| Formula | Symmetry | System | Method | Remark | Ionization potential [eV] | measured |
|---|---|---|---|---|---|---|
| SiP | - | neutral silicon on the phosphorus site (site 3 of 3) in a sheet, supercell size: 36 atoms | r2SCAN meta-GGA | doubtful | 5.71 | - |
| GaAl3N4 | P3m1 | (11-20) surface, 4.7 Å film | GGA-PBEsol | - | 5.47 | - |
| SnO | Pmn21, No. 31 | sheet, 4L | HSE06@PBE | - | 5.52 | SnO (P4/nmm): ionisation energy = 4.65 eV (film, p-type, measured in air, photoelectron spectroscopy in air) |
| 4H-CdI2 | P63mc | sheet, 1 layer | r2SCAN+D3(BJ) | - | 6.65 | - |
| Cd3SeS2 (100) surface | Imm2, No. 44 | 10.4-Å-thick slab | r2SCAN+D3(BJ) | - | 6.12 | - |
| Li2SnF6 (10-10) surface | P-31m, No. 162 | 17.5-Å-thick slab | RPBE | - | 8.44 | - |
| chalcopyrite AgGaTe2 (110) surface | - | 8.9-Å-thick slab | HSE06@PBE | - | 5.61 | - |
| ilmenite LiNbO3 (10-11) surface | - | 13.0-Å-thick slab | HSE06@PBE | - | 8.59 | - |
| BiSb3Se3Te3 | - | neutral selenium monovacancy (next to 1 Bi and 5 Sb) in a sheet, supercell size: 20 atoms | GGA-PBEsol | doubtful | 4.38 | - |
| CdZnSe2 | P3m1 | (11-20) surface, 6.2 Å film | DFT-LDA | - | 5.92 | - |
| GeSb2SeTe3 | - | sheet | PBE0@PBE | doubtful | 6.41 | - |
| NaLiAl2O4 (010) surface | C2/m, No. 12 | 7.1-Å-thick slab | HSE06@PBE | - | 6.60 | - |
| ScFeCl6 | R3, No. 146 | sheet, 2L | rev-vdW-DF2 | - | 7.51 | - |
| Sr2Bi | I4/mmm | (100) surface, 5.0 Å film | PBE+D3 | - | 2.16 | - |
| CdZn2SSe2 | P3m1 | (11-20) surface, 10.1 Å film | HSE06 hybrid DFT | - | 6.40 | - |
| Sn2S3Se | C2/m, No. 12 | sheet, 2L | HSE06@PBE | - | 6.64 | - |
| alpha-PbO2-type SnO2 (100) surface | Pbcn, No. 60 | 7.2-Å-thick slab | HSE06 hybrid DFT | - | 9.09 | SnO2 (rutile, P42/mnm): ionisation energy = 8.5 eV |
| rhombohedral Al4C3 (11-20) surface | R-3m, No. 166 | 6.7-Å-thick slab | HSE06+D3(BJ) | - | 5.24 | - |
| GeSSe | P3m1, No. 156 | sheet, 1 layer thick | r2SCAN+D3(BJ) | doubtful | 5.93 | - |
| SnGeSSe3 | - | sheet | HSE06 hybrid DFT | doubtful | 6.31 | - |
| HfO2 (100) surface | P42/nmc, No. 137 | 5.4-Å-thick slab | GGA-PBE | - | 4.81 | - |
| Al2NP | R3m | (11-20) surface, 6.9 Å film | HSE06 hybrid DFT | - | 5.75 | - |
| 3R-MoSSe | R3m | sheet, 1 layer | PBE+D3(BJ) | doubtful | 6.01 | - |
| Bi3SbTe6 | Cm | sheet, 1 layer | PBE+D3(BJ) | - | 5.20 | - |